We ran GGA-PBEsol on MgNiGa [I4mm] and found that its lowest ω_opt(Γ) (< 0 if imaginary) is 174.0 cm^-1. We ran vdW-DF3-opt2 on CsCuC2 [P4/mmm, no. 123] (remark: doubtful) and found that its hole effective mass mh* harmonically averaged over directions is 0.767 m0. When InGa3PSb2As [Pmm2] (-2% uniaxial strain along [001]) is calculated with SevenNet-l3i5 (machine-learned potential), the lowest ω_opt(Γ) (< 0 if imaginary) is 56.38 cm^-1. We ran TASK on Pb3Zn2S2Te3 [Cm, no. 8] and found that its me* is 0.56 m0. We ran GGA-PBEsol on AuCu4InSn2 [Pmm2, no. 25] and found that its mean atomic volume is 17.7 Å³/atom. When K3F2Br [Immm, no. 71] is calculated with SG4 (remark: doubtful), the hole effective mass mh* harmonically averaged over directions is 1.509 m0. We ran HSE on quaternary Heusler MnCoNiSn (-1% biaxial strain in the (001) plane) and found that its computed band-gap energy is 0.00 eV. We ran r²SCAN on NaSr2InI4Br2 [P1, no. 1] and found that its density is 3.836 g/cc, its nearest-neighbor distance averaged over all atoms is 3.133 Å, its lattice parameter along the a axis is 8.035 Å, its lattice constant b is 8.213 Å, its lattice parameter c is 8.567 Å and its Br–neighbour distance averaged over the 4 closest atoms is 3.166 Å. When ilmenite-type NaMnCl3 is calculated with DFT-LDA, the mean atomic volume is 21.4 Å³/atom. As measured, NaMnCl3 (R-3) has a volume of 23.36 Å³/atom (diffraction). When Ga2AlP2As [Cm, no. 8] (+1.6% uniaxial strain along [100]) is calculated with r²SCAN, the mean atomic volume is 21.3 Å³/atom. We ran r²SCAN on CuAgGeS2Te [Cm, no. 8] (+3% biaxial strain in the (010) plane, other dimensions held) (remark: without LO-TO splitting) and found that its maximum zone-center phonon frequency (no LO-TO splitting) is 351 cm^-1. When Pb5HgSe3Te3 [P3m1, no. 156] is calculated with GFN1-xTB (tight binding), the mean atomic volume is 27.5 Å³/atom. When Ba2Ag5BiS6 [C2/m] is calculated with BEEF-vdW, the enthalpy of formation is -0.80 eV per atom. We ran MACE-MPA-0 (machine-learned potential) on ZrPb2 [Cmcm] and found that its enthalpy of formation is -0.04 eV per atom. When InSiCN [P3m1, no. 156] is calculated with PET-OMat-S (machine-learned potential), the Voigt–Reuss–Hill shear modulus is 106.4 GPa, the E_VRH is 260.2 GPa, the elastic stiffness coefficient c11 is 290.8 GPa, the elastic stiffness coefficient c12 is 82.81 GPa, the elastic stiffness coefficient c13 is 66.76 GPa and the elastic stiffness coefficient c33 is 405.6 GPa. When ordered ZnS0.625Te0.375 [P3m1, no. 156] is calculated with r2SCAN+D3(BJ), the mean atomic volume is 22.4 Å³/atom. We ran HISS on Nb6Pt3CuNi2 [C2/m, no. 12] and found that its mean atomic volume is 15.1 Å³/atom. We ran HSE on La2CdCu [P4/mmm, no. 123] and found that its DOS within ~0.2 eV of EF is 0.879 states/eV per atom, its Fermi velocity averaged over the Fermi surface is 3.677 10⁵ m/s, its Voigt–Reuss–Hill shear modulus is 19.85 GPa, its E_VRH is 52.12 GPa, its elastic stiffness coefficient c11 is 64.59 GPa and its elastic stiffness coefficient c12 is 40.60 GPa. When ZrNb4VN6 [R3, no. 146] is calculated with vdW-DF2, the mean atomic volume is 11.3 Å³/atom. When CGe2Si5 [I-42m, no. 121] (+2.25% shear strain between [110] and [001]) is calculated with GGA-PBEsol (remark: doubtful: the gap is so narrow that the bands may be crossed or inverted), the computed minimum direct energy gap is 0.154 eV. When Sc5C [R-3m] is calculated with PET-OMAD-S (machine-learned potential), the lowest ω_opt(Γ) (< 0 if imaginary) is 49.55 cm^-1. When Sr2MgS3 [P-3m1] is calculated with DD-r2SCANH, the computed band-gap energy is 4.20 eV. When AuCuIn2Te4 [I-42m] is calculated with HSE, the mean atomic volume is 31.8 Å³/atom. When HfMnAu4 [P4/mmm, no. 123] is calculated with rSCAN, the DOS within ~0.2 eV of EF is 0.351 states/eV per atom, the spin polarisation near the Fermi level is 14.96 % and the largest local spin magnetic moment μ_spin is 4.188 μB. We ran HSE on Mo2SSeTe2 [Pm, no. 6] (remark: doubtful: it includes the strain energy of another functional's geometry) and found that its enthalpy of formation is -0.48 eV per atom. When ordered Ba0.8Ca0.2Se [R-3m, no. 166] is calculated with HSE, the computed band-gap energy is 2.74 eV. We ran r²SCAN on SrInN [P4/nmm] and found that its lowest ω_opt(Γ) (< 0 if imaginary) is 84.74 cm^-1. We ran MEAM (force field) on VPt [P4/mmm] (-2% biaxial strain in the (001) plane) and found that its mean atomic volume is 13.7 Å³/atom. Measurements on unstrained VPt (P4/mmm) find a volume of 14.08 Å³/atom (diffraction). We ran r2SCAN+rVV10 on HfZr3STe7 [P3m1, no. 156] and found that its enthalpy of formation is -1.14 eV per atom. We ran DFT-LDA on zinc blende MgSe (+1.5% biaxial strain in the (001) plane) and found that its lowest ω_opt(Γ) (< 0 if imaginary) is 271.0 cm^-1, its average high-frequency dielectric constant is 4.770, its mean long-wavelength refractive index is 2.184 and its signed birefringence (nε − nω) is -0.005. When unstrained MgSe (rock salt, Fm-3m) is measured, the electronic permittivity is 5.9 and the refractive index is 2.44 (at 589 nm). When Ag2CdGeSe4 [I-4, no. 82] is calculated with r²SCAN, the me* is 0.08 m0. When ZrPt2SSe5 [P3m1, no. 156] (+2.25% uniaxial strain along [0001]) is calculated with optB88-vdW, the DOS within ~0.2 eV of EF is 0.105 states/eV per atom, the E(ε) − E(0) is 0.895 meV/atom and the uniaxial stress (+ tensile, − compressive) is 0.558 GPa.